DFT results

trigermanium tetranitride (P31c, #159) by DFT (LDA) => calculated largest eigenvalue gap in the neighborhood of the Fermi level 2.466 eV, calculated energy of the lowest unoccupied state relative to the highest occupied state 2.466 eV
Ga2Al3P5 (Cm, #8), neutral P vacancy defect (site 4 of 5), 30-atom supercell by r²SCAN0 => calculated largest eigenvalue gap in the neighborhood of the Fermi level 1.272 eV, total spin magnetic moment of the cell 1 μB, highest spin magnetic moment among all atomic sites 0.236 μB
W2Mo2Se3Te5 (P3m1) by DFT-PBE => calculated largest eigenvalue gap in the neighborhood of the Fermi level 0.205 eV, calculated energy of the lowest unoccupied state relative to the highest occupied state 0.205 eV
Sc3In2N5 (C2/m), Co substituting for In, 1 in 6 by DFT-HSE06 => calculated largest eigenvalue gap in the neighborhood of the Fermi level 2.488 eV, calculated energy of the lowest unoccupied state relative to the highest occupied state 2.488 eV
HgZnTe2 (R3m) by DFT-r2SCAN => calculated largest eigenvalue gap in the neighborhood of the Fermi level 0.360 eV, calculated energy of the lowest unoccupied state relative to the highest occupied state 0.360 eV
MgCd3Zn2S6 (P3m1, #156) by r²SCAN0 => calculated largest eigenvalue gap in the neighborhood of the Fermi level 3.369 eV, calculated energy of the lowest unoccupied state relative to the highest occupied state 3.369 eV
Al2InN3 (Cmc2_1, #36) by PBE0+D3(BJ)-ATM => calculated largest eigenvalue gap in the neighborhood of the Fermi level 4.054 eV, calculated energy of the lowest unoccupied state relative to the highest occupied state 4.054 eV
chalcopyrite CuGaSe2 (I-42d) by GLLB-SC => calculated largest eigenvalue gap in the neighborhood of the Fermi level 1.051 eV, calculated energy of the lowest unoccupied state relative to the highest occupied state 1.051 eV; vs experiment: band gap = 1.7 eV (experimental value quoted from Samanta)
Sn2GeSiO8 (C2/m) by HSE06@PBE => calculated largest eigenvalue gap in the neighborhood of the Fermi level 3.585 eV, calculated energy of the lowest unoccupied state relative to the highest occupied state 3.585 eV
MgZnF4 (Cmmm) by PW91 => calculated largest eigenvalue gap in the neighborhood of the Fermi level 4.851 eV, calculated energy of the lowest unoccupied state relative to the highest occupied state 4.851 eV
SnGeO4 (Cmmm, #65), neutral O vacancy defect (next to 2 Ge and 1 Sn), 24-atom supercell by DFT-HSE06 => calculated largest eigenvalue gap in the neighborhood of the Fermi level 2.774 eV, calculated energy of the lowest unoccupied state relative to the highest occupied state 2.774 eV
Y3Sc4InN8 (Pmmm, #47), neutral Y on the Sc site, 32-atom supercell by B3LYP => calculated largest eigenvalue gap in the neighborhood of the Fermi level 1.758 eV, calculated energy of the lowest unoccupied state relative to the highest occupied state 1.758 eV
Mg7SeTe6 (R-3m, #166), neutral Te vacancy defect (site 2 of 3), 42-atom supercell by RPBE (remark: doubtful) => calculated largest eigenvalue gap in the neighborhood of the Fermi level 0.507 eV
beta-K2CO3 (C2/c), B substituting for C, 8.33% B by DFT-PBEsol => calculated largest eigenvalue gap in the neighborhood of the Fermi level 3.836 eV, calculated energy of the lowest unoccupied state relative to the highest occupied state 0.052 eV
InAl6P7 (Cm), neutral In-on-Al antisite (site 4 of 6), 42-atom cell by PBEsol0 (remark: doubtful) => calculated largest eigenvalue gap in the neighborhood of the Fermi level 2.372 eV
Na4BrCl3 (Pm-3m, #221) by SCAN => calculated largest eigenvalue gap in the neighborhood of the Fermi level 5.668 eV, calculated energy of the lowest unoccupied state relative to the highest occupied state 5.668 eV
HfZrGeSnO8 (I-4) by HSE06@PBE => calculated largest eigenvalue gap in the neighborhood of the Fermi level 5.302 eV, calculated energy of the lowest unoccupied state relative to the highest occupied state 5.302 eV
titanium(IV) oxide-II (Pbcn, #60), neutral Ti vacancy defect, 24-atom supercell by DFT-PBE => calculated largest eigenvalue gap in the neighborhood of the Fermi level 2.109 eV, calculated energy of the lowest unoccupied state relative to the highest occupied state 0.000 eV; vs experiment: TiO2 (Pbcn): band gap = 3.18 eV (powder, nanostructure, valence-loss EELS and UV-VIS diffuse reflectance)
CsAgBr2 (P2_1/m, #11), S replacing Br (4-fold site), 1-in-16 replacement by BLYP => calculated largest eigenvalue gap in the neighborhood of the Fermi level 2.213 eV, calculated energy of the lowest unoccupied state relative to the highest occupied state 0.000 eV
aluminium nitride (Fm-3m, #225) by DFT-PBEsol => calculated largest eigenvalue gap in the neighborhood of the Fermi level 4.369 eV, calculated energy of the lowest unoccupied state relative to the highest occupied state 4.369 eV; vs experiment: AlN (wurtzite, P63mc): band gap = 6.1 eV (0 K)
Ga10AlInP10As2 (P1), neutral P interstitial, 24-atom cell by DFT-PBEsol => calculated largest eigenvalue gap in the neighborhood of the Fermi level 0.321 eV, calculated energy of the lowest unoccupied state relative to the highest occupied state 0.000 eV
GeSi5 (P3m1), As substituting for Ge (site 2 of 2), 1 in 6 by DFT-PBE => calculated largest eigenvalue gap in the neighborhood of the Fermi level 0.281 eV, calculated energy of the lowest unoccupied state relative to the highest occupied state 0.000 eV
rock-salt silver monochloride (Fm-3m, #225), S replacing Cl, 1-in-16 replacement by DFT-PBE => calculated largest eigenvalue gap in the neighborhood of the Fermi level 0.828 eV, calculated energy of the lowest unoccupied state relative to the highest occupied state 0.000 eV; vs experiment: undoped AgCl (rock-salt, Fm-3m): band gap = 3.2 eV (300 K, indirect)
InAlP2 (P3m1) by HSE03 => calculated largest eigenvalue gap in the neighborhood of the Fermi level 2.136 eV, calculated energy of the lowest unoccupied state relative to the highest occupied state 2.136 eV; vs experiment: Al0.5In0.5P (alloy, F-43m): smallest direct gap = 2.61 eV (film, 6e+17 carriers per cm³, p-type cladding layer in laser structure, photoreflectance)
perovskite potassium trifluoronickelate (Pm-3m, #221) by DFT (LDA) => calculated largest eigenvalue gap in the neighborhood of the Fermi level 1.030 eV, calculated energy of the lowest unoccupied state relative to the highest occupied state 1.030 eV; vs experiment: band gap = 6.2 eV (cubic perovskite, approximate value)
2H-WSSe (P63mc), Sb substituting for Se, 1 in 8 by DFT-PBEsol => calculated largest eigenvalue gap in the neighborhood of the Fermi level 0.655 eV, calculated energy of the lowest unoccupied state relative to the highest occupied state 0.000 eV; vs experiment: WSSe (P3m1): optical gap = 1.89 eV (film, 1 layer, 4 K, reflectance contrast and photoluminescence)
Sn3GeO8 (Pmmm, #47), neutral O vacancy defect (site 3 of 4), 24-atom supercell by DFT-PBEsol => calculated largest eigenvalue gap in the neighborhood of the Fermi level 0.673 eV, calculated energy of the lowest unoccupied state relative to the highest occupied state 0.673 eV
SnSi4C5 (R3m) by DFT-HSE06 => calculated largest eigenvalue gap in the neighborhood of the Fermi level 1.562 eV, calculated energy of the lowest unoccupied state relative to the highest occupied state 1.562 eV
YAgO2 (P6_3/mmc, #194), Mg replacing Ag, (0001) biaxial strain ε∥ = +1.2% (ordered-cell indexing), 1 of 8 sublattice sites by DFT-PBE => calculated largest eigenvalue gap in the neighborhood of the Fermi level 2.168 eV, calculated energy of the lowest unoccupied state relative to the highest occupied state 0.000 eV
Cd2MgZnS3Te (Pm) by PBE+D3 => calculated largest eigenvalue gap in the neighborhood of the Fermi level 1.108 eV, calculated energy of the lowest unoccupied state relative to the highest occupied state 1.108 eV
MgZn4Te5 (Cm, #8) by MS2 => calculated largest eigenvalue gap in the neighborhood of the Fermi level 1.577 eV, calculated energy of the lowest unoccupied state relative to the highest occupied state 1.577 eV
CaZnO2 (P3m1, #156), Ag replacing Ca (site 1 of 3), 1-in-12 replacement by DFT-r2SCAN => calculated largest eigenvalue gap in the neighborhood of the Fermi level 1.507 eV, calculated energy of the lowest unoccupied state relative to the highest occupied state 0.000 eV